Computed values

SevenNet-0+D3(BJ) (machine-learned potential) run on ScYAl2N4 (P2/m) finished: volume = 10.7 Å³/atom
r2SCAN meta-GGA run on wurtzite AlN, pressure: 3 GPa finished: volume = 10.3 Å³/atom; vs expt.: AlN (P63mc) at ambient pressure: volume = 10.43 Å³/atom (diffraction)
PET-OMAD-S (machine-learned potential) run on Ir2Mo3Pt2W (Pmm2), +2.4% uniaxial deformation along [010] finished: volume = 14.9 Å³/atom
PET-OMat-S (machine-learned potential) run on FeNi2Zn (Pmmm) finished: volume = 11.7 Å³/atom
r2SCAN meta-GGA run on ordered CoSi0.25Ge0.75 (R3), +2% isotropic strain within the (0001) plane finished: volume = 12.0 Å³/atom
rSCAN run on WC-type AsTa, +3% isotropic strain within the (0001) plane finished: volume = 18.0 Å³/atom
PET-OMat-S (machine-learned potential) run on AlAsGaN (P3m1) finished: volume = 16.5 Å³/atom
DFT (PBE) run on VW (Cmmm), -3% isotropic strain within the (001) plane finished: volume = 14.4 Å³/atom
r²SCAN+D3(BJ) run on LaTe2 (Pmmn) finished: volume = 31.7 Å³/atom; vs expt.: LaTe2 (P4/nmm): volume = 31.74 Å³/atom (diffraction)
vdW-DF-cx run on zinc-blende HgSe (F-43m) finished: volume = 28.6 Å³/atom; vs expt.: volume = 28.07 Å³/atom (diffraction)
DFT-LDA run on rutile O2W, -1.5% isotropic strain within the (001) plane finished: volume = 10.6 Å³/atom; vs expt.: unstrained O2W (P21/c): volume = 11.09 Å³/atom (diffraction)
DFT (PBEsol) run on Mn9Ni2Pt (P4/mmm) (remark: not the ground state) finished: volume = 11.1 Å³/atom